Calculated properties

cubic CsSnCl₃ by PBE → calculated electronic band gap 0.64 eV [experiment: optical gap = 2.83 eV (at room temperature, by diffuse reflectance, on a powder)]
Ga3PAsSb in P3m1 by PBEsol → V/N 23.7 A^3/atom
TaSnS₄ in P2/m by LDA → density of states N(E) averaged over approximately EF ± 0.4 eV 0.321 states/eV per atom
ScGaO3 in P63/mmc by PBE → formation energy per atom -2.72 eV/atom
In6AsPSb4 in P3m1, 2 + 2 superlattice by WC → V/N 32.5 A^3/atom
CoO2, sheet, two layers, parallel, O over a deeper O by r2SCAN+D3(BJ) → cell parameter a 2.779 angstrom, mean nearest-neighbour (NN) spacing 1.857 angstrom, z_max − z_min of the atomic positions 6.207 angstrom, center-to-center interlayer distance 4.337 angstrom
CsInCl₃ in Fm3̄m by SCAN → V/N 33.1 A^3/atom
Nb₃Au in Pm3̄n by vdW-DF-cx (remark: doubtful: it includes the strain energy of another functional's geometry) → formation energy per atom -0.09 eV/atom
LiMg in P-3m1, 4 + 4 superlattice by PBE → density of states N(E) averaged over approximately EF ± 0.4 eV 0.418 states/eV per atom
PtO₂, 2D sheet by rSCAN → valence band maximum below the vacuum level 7.45 eV
Bi₂SSe₂, 2D sheet, bilayer, 0° twist, Se atop Bi by PBE+D3(BJ) → cell parameter a 4.074 angstrom, mean nearest-neighbour (NN) spacing 2.873 angstrom, z_max − z_min of the atomic positions 16.54 angstrom, center-to-center interlayer distance 9.695 angstrom
PbSnSSe in P4/mmm by PBEsol → V/N 26.2 A^3/atom
SnS₂, 2D sheet, double layer, interlayer rotation 180°, S–S eclipsed across the interface by r2SCAN+rVV10 → CBM depth below vacuum 5.30 eV
Al₂Ga₂PAs₂Sb in Amm2, periodic 1/1 multilayer by r2SCAN → V/N 23.8 A^3/atom
BaSrZr2O6 in Pmma, 2 + 2 superlattice by MACE-MPA-0 (machine-learned potential) → V/N 15.1 A^3/atom
InS, 2D sheet, bilayer, 180° twist, S above a hollow site by HSE06 → calculated electronic band gap 2.18 eV